BaLu2Te4 (Pnma): calculated and measured properties

Volume: calculated: GGA-PBEsol 32.97 Å³/atom; r²SCAN 34.55 Å³/atom; r2SCAN+rVV10 33.9 Å³/atom; HSEsol 33.39 Å³/atom | lab: 33.78 Å³/atom (293 K, diffraction)